As (Pm-3m) was studied in PBE+D3, where its V/N equals 20.2 Å³/atom. As measured, As (R-3m) has a volume of 21.52 Å³/atom (299 K, diffraction).
Within DFT-PBEsol, InNaO (P4/mmm) (-1.2% biaxial strain in the (001) plane) is found to have a V/N of 16.2 Å³/atom.
TaWMoS6 (P3m1) (-1.5% biaxial strain in the (0001) plane) was studied in r2SCAN+D3(BJ), where its V/N equals 17.9 Å³/atom.
Within PBEsol+D3, MgGeAs2 (P3m1) is found to have a V/N of 24.5 Å³/atom.
Within rev-vdW-DF2, ordered WSe1.5Te0.5 (P3m1) (P3m1 configuration, 15% heteroatomic pairs) is found to have a V/N of 21.7 Å³/atom.
MgMnSeTe (Pmm2) was studied in MS2, where its V/N equals 28.4 Å³/atom.
LiCoPO4 (R-3) was studied in PET-OMat-S (machine-learned potential) (remark: not the ground state), where its V/N equals 11.5 Å³/atom. In experiments on LiCoPO4 (Pnma), the volume is 10.12 Å³/atom (298 K, diffraction).
Within DFT (r2SCAN), RuRhAl2 (Fm-3m) is found to have a V/N of 13.2 Å³/atom.
Within DFT-PBE, Ru2P3 (P63/mmc) is found to have a V/N of 15.4 Å³/atom.
Within DFT-PBEsol, hexagonal diamond Si (P63/mmc) is found to have a V/N of 20.1 Å³/atom. Experiment gives Si (Fd-3m) a volume of 20.02 Å³/atom (diffraction).
TiGe (F-43m) was studied in DFT-PBE, where its V/N equals 25.0 Å³/atom.
Si3GeSn2 (I-4m2) (at 3 GPa) was studied in SevenNet-l3i5 (machine-learned potential), where its V/N equals 24.5 Å³/atom.